Computed values

When alpha-Bi2O3 (space group P21/c, monoclinic) (+1.6% (001) biaxial strain, out-of-plane dimension fixed) is calculated with DFT (PBEsol) (remark: without LO-TO splitting), the top optical phonon is 516 cm⁻¹.

When alpha-CO (space group P213) (at 1 GPa) is calculated with r2SCAN+D3(BJ) (remark: without LO-TO splitting), the top optical phonon is 2194 cm⁻¹. Experimentally, CO (P213) at ambient pressure has a highest zone-centre phonon of 2139 cm⁻¹ (Raman scattering).

When hexagonal CrGeN2 (space group P63/mmc, hexagonal) is calculated with HSE06 hybrid DFT (remark: without LO-TO splitting), the top optical phonon is 803 cm⁻¹.

We ran r2SCAN meta-GGA on tetragonal Mn2P (space group I4/mcm, tetragonal) (+1.2% shear deformation between [001] and [110]) (remark: without LO-TO splitting) and found that its top optical phonon is 502 cm⁻¹.